Simulation summary

Mn2Fe [C2/c] by TM (remark: doubtful: it includes the strain energy of another functional's geometry) -> ΔEf 0.08 eV per atom
B2PAs [I-42d], under uniaxial strain of -1.5% in the [110] direction by r²SCAN -> a-axis length 4.625 Å, c-axis length 9.335 Å, density 4.242 g/cm^3, average nearest-neighbor distance 1.979 Å, minimum first-shell coordination distance d_min of B 1.955 Å, maximum first-shell B–neighbour separation r_max 2.066 Å
zinc tin antimonide [I-42d] by HSE -> volume 31.7 Å^3/atom
NaBaBi [F-43m] by PBEsol+D3(BJ) -> average electron effective mass 0.16 mₑ
ordered Mo0.25W0.75S3 [P4] by TM (remark: doubtful: it includes the strain energy of another functional's geometry) -> ΔEf -0.31 eV per atom
NaSrSb [F-43m], lattice parameters set to NaSrAs values by r²SCAN -> average nearest-neighbor distance 3.117 Å, average distance from the Sb site to its 8 nearest neighbors 3.117 Å
GdCo2Si2 [P4/mmm], lattice parameters set to GdIr2Si2 values by PET-OMat-S (machine-learned potential) -> maximum zone-centre phonon frequency ω_max of the modelled cell 323.6 1/cm
TiTaNi2Al4 [Pmm2], under uniaxial strain of -1% in the [001] direction by optPBE-vdW -> density of states within about 0.2 eV of the Fermi energy 0.753 states/eV per atom, strain energy 0.872 meV/atom, uniaxial stress (tension positive) -1.674 GPa
CdZnGa4O8 [R3m] by GGA-PBEsol (remark: doubtful) -> reciprocal of the direction-averaged inverse hole effective mass 2.138 mₑ
disodium oxide [Pnma] by PET-MAD-S 1.6 (machine-learned potential) -> volume 12.9 Å^3/atom [observed: Na2O (Fm-3m): volume = 14.25 Å³/atom (diffraction)]
CaEr2S3 [P-3m1] by GGA-PBEsol -> magnetic moment per atom 0.76 μB/atom
2H-ScCuO2 [P63/mmc], -1% uniaxial strain along [1-100] by HSE -> computed bandgap energy 3.65 eV [observed: unstrained ScCuO2 (phase not stated): band gap = 3.5 eV]